DFT results

Cs4AgI3 in Cmmm, at 8 GPa by vdW-DF3-opt1 -> theoretical energy gap 0.93 eV
Sc4Ta4Sn3Ge in I4mm by HSE06 -> theoretical energy gap 0.00 eV
AgCuF6 in R-3, -1.2% biaxial strain in the (11-20) plane by HISS -> theoretical energy gap 3.59 eV
AuAgSe4 in P2/c by r2SCAN -> theoretical energy gap 0.17 eV
β-Sn in I41/amd by HSEsol -> theoretical energy gap 0.00 eV; vs measured: band gap = 0 eV (a metal, no gap)
Ag2CuVTe4 in P-42m by B1WC -> theoretical energy gap 1.38 eV
scheelite-type CaMoO4, -1% biaxial strain in the (001) plane by r2SCAN -> theoretical energy gap 3.81 eV; vs measured: unstrained CaMoO4 (I41/a): band gap = 3.87 eV (powder, optical band gap)
AgMnInTe3 in P1, +1.5% biaxial strain in the (100) plane by r2SCANh -> theoretical energy gap 1.30 eV
SrMg2Se3 in Immm, on the lattice of CaMg2Se3 by HSE06 -> theoretical energy gap 2.99 eV
Y3Pt2Ga in P4/mmm by r2SCAN+D3(BJ) -> theoretical energy gap 0.00 eV
Sr2GaNbO6 in I4/m by EV93 -> theoretical energy gap 3.61 eV; vs measured: band gap = 3.8 eV (powder, diffuse reflectance)
NbTi3C2 in Pm by HSEsol -> theoretical energy gap 0.00 eV
chalcopyrite ZnSiAs2, at 1.5 GPa by HSE06 -> theoretical energy gap 1.76 eV; vs measured: ZnSiAs2 (chalcopyrite, I-42d) at ambient pressure: band gap = 1.74 eV (300 K)
Ba2BN2Cl in R-3m by LDA -> theoretical energy gap 2.03 eV
NaLuO2 in P63/mmc, +2% uniaxial strain along [1-100] by r2SCAN+rVV10 -> theoretical energy gap 3.98 eV
In4AsPSb2 in Cm by MN15 -> theoretical energy gap 1.19 eV
ZnAl2Te4 in P-42m by HSE06 -> theoretical energy gap 2.30 eV
TiNbCN in P-3m1 by HSE12 -> theoretical energy gap 0.00 eV
Fe5NiGa2 in I4/mmm by HSEsol (remark: doubtful: the cell isn't fully relaxed) -> theoretical energy gap 0.00 eV
LiTlS in P3m1 by PBEsol -> theoretical energy gap 0.80 eV
BeZn4Se4Te in Cm by mTASK -> theoretical energy gap 2.92 eV
Y2CrN in R-3m, +3% biaxial strain in the (0001) plane by HSE12s -> theoretical energy gap 0.00 eV
Ta2V4CN2 in C2 by AM05 -> theoretical energy gap 0.00 eV
TiN in P-6m2, on the lattice of MoN by PBEsol+DMFT -> theoretical energy gap 0.00 eV; vs measured: unstrained TiN (rock-salt (B1), Fm-3m): band gap = 0 eV (a metal, no gap)
YScP2 in P4/mmm by HSE06 -> theoretical energy gap 0.00 eV
LaMgZn2Al2 in P-3m1 by PBEsol+D3(BJ) -> theoretical energy gap 0.00 eV
YScPdPt in Amm2 by HSE06 -> theoretical energy gap 0.00 eV
InAlAsSb in Pmm2, at 0.5 GPa by M06-SX -> theoretical energy gap 0.93 eV
CsIrTe2 in P63/mmc by B3LYP -> theoretical energy gap 1.88 eV
HfRh2Zn in I4/mmm, on the lattice of TaRh2Zn by PBEsol+DMFT -> theoretical energy gap 0.00 eV
δ-Al3Ni2, -1% uniaxial strain along [11-20] by HISS -> theoretical energy gap 0.00 eV
InAl4P5 in I-4 by LDA -> theoretical energy gap 1.55 eV